Computed values

| crystal | symmetry | system | method | remark | result | observed |
|---|---|---|---|---|---|---|
| SrCuScN | P4/nmm, No. 129 | - | HSE06 | - | density of states within about 0.4 eV of the Fermi energy 0.254 states/eV per atom | - |
| (100) Mg₂HgZn₂Te₅ surface | Imm2, No. 44 | 8.9 Å thick film | PBEsol | - | electron affinity (EA) 3.66 eV | - |
| CrFePt₆ | P4/mmm, No. 123 | - | MS-PBEl | - | density of states within about 0.4 eV of the Fermi energy 0.943 states/eV per atom; spin polarisation near the Fermi level 22.95 %; largest on-site spin moment 3.496 μB | - |
| MgNbCo2 | P4/mmm | (110) surface, 4.3 Å film | HSE06 | doubtful | WF 4.21 eV | - |
| Ti₄MoN₄ | I4/m, No. 87 | - | PBEsol | - | bulk modulus 277 GPa | - |
| TlCuS | P4/nmm, No. 129 | - | r2SCAN+rVV10 | - | formation energy per atom -0.37 eV atom⁻¹ | formation enthalpy = -88.31 kJ/mol (298 K, EMF of cells with a Cu+ solid electrolyte) |
| Nb₄W₂RuCu | R3̄m, No. 166 | tantalum substitutional on tungsten, substituted fraction x = 1/8 | PBEsol | - | substitutional energy 0.05 eV | - |
| MgCd₄SeTe₄ | Cm, No. 8 | neutral hydrogen in an interstitial position, 30-atom supercell | r2SCAN | - | greatest distance moved by any host atom 0.613 Å | - |
| (001) V₃Zn₂N surface | P4₁32, No. 213 | 8.1 Å thick film | HSE06 | - | calculated band gap Eg 0.00 eV | - |
| (111) Cs₂PoAt₆ surface | Fm3̄m, No. 225 | 6.9 Å thick film | PBEsol | - | calculated minimum vertical band gap 1.192 eV | - |
| HfPtGa₆ | R3̄m, No. 166 | tantalum substitutional on hafnium, with 25% tantalum | HSE06 | - | density of states within about 0.4 eV of the Fermi energy 0.228 states/eV per atom | - |
| Ga6NP3As2 | Pm | - | GFN1-xTB (tight binding) | - | bulk modulus 66 GPa | - |
| WMoSSe₃ | - | neutral selenium vacancy (site 1 of 3) in a sheet, relative to the pure elements, supercell of 36 atoms | HSE06 | - | defect formation energy 2.70 eV | - |
| (001) SrNiO₃ surface | Pnma, No. 62 | 8.0 Å thick film | PBEsol | - | WF 5.99 eV | - |
| Ta₅Nb₃N₁₂ | Pm, No. 6 | - | PET-OMAD-S (machine-learned potential) | - | bulk modulus 322 GPa | - |
| Zn3S2Te | P3m1 | - | HISS | - | calculated band gap Eg 1.57 eV | - |
| Sc2Cu4Ga3Al | P-4m2 | Zn substituting for Cu (site 1 of 3), 1 in 16 | HSE06 | - | density of states within about 0.4 eV of the Fermi energy 0.397 states/eV per atom | - |
| NaSrGaF6 | P312 | - | r2SCAN | - | formation energy per atom -3.40 eV atom⁻¹ | - |
| CsYSnCl₆ | P312, No. 149 | - | HSE06 | - | electron effective mass 1.95 m_0 | - |
| (112̄0) Pb₂SnS₂Te surface | P3̄m1, No. 164 | 4.3 Å thick film | r2SCAN | - | electron affinity (EA) 3.27 eV | - |
| Hf₃Zr₅N₈ | P1̄, No. 2 | neutral zirconium vacancy (site 2 of 3), relative to the pure elements, supercell of 32 atoms | PET-MAD-S 1.6 (machine-learned potential) | - | defect formation energy 2.43 eV | - |
| BaRh₂F₁₂ | P1̄, No. 2 | two-dimensional (2D) nanosheet, number of layers: 1 | HISS | - | largest on-site spin moment 1.222 μB | - |
| MgWO4 | C2/c | - | OFR2 | - | electron effective mass 2.76 m_0 | - |
| Y₃AlO | Pm3̄m, No. 221 | neutral aluminum-on-yttrium antisite defect, 40-atom supercell | SCAN | - | density of states within about 0.4 eV of the Fermi energy 0.567 states/eV per atom | - |
| PbSn4S5 | I4 | - | PBEsol | - | elastic stiffness c44 16.38 GPa; ν (Hill average) 0.242; longitudinal acoustic velocity (polycrystalline average) 3.885 km s⁻¹; polycrystalline transverse sound velocity 2.267 km s⁻¹; elastic Debye temperature θD 259.0 K | - |
| Lu4Zr3O12 | P-1 | neutral Zr vacancy (site 1 of 2), 38-atom cell | r2SCAN+D3(BJ)-ATM | - | calculated maximum gap around the Fermi energy 3.080 eV; calculated energy separation between the highest filled and lowest empty states 0.823 eV | - |
| anticotunnite Mg₂Si | - | arsenic substitutional on silicon, substituted fraction x = 1/16 | HSE06 | - | substitutional energy -1.56 eV | - |
| MnPSe₄ | C2/m, No. 12 | - | HSE12s | - | calculated band gap Eg 0.00 eV | - |
| Ta3WCr8 | P3m1 | - | r2SCAN | - | a 4.849 Å; unit cell dimension c 7.947 Å | - |
| TaRh | P4/nmm, No. 129 | hafnium substitutional on tantalum, substituted fraction x = 1/16 | PBEsol | - | substitutional energy -0.21 eV | - |
| CdIn₂O₄ | I4₁/amd, No. 141 | tantalum substitutional on cadmium, substituted fraction x = 1/4 | PBEsol | doubtful: two programs disagree under PBEsol | substitutional energy -0.94 eV | - |
| RuCd₂C₆N₆ | P3̄1m, No. 162 | arsenic substitutional on nitrogen, substituted fraction x = 1/18 | GW (G0W0@r2SCAN) | - | calculated maximum gap around the Fermi energy 3.761 eV; calculated energy separation between the highest filled and lowest empty states 3.761 eV | - |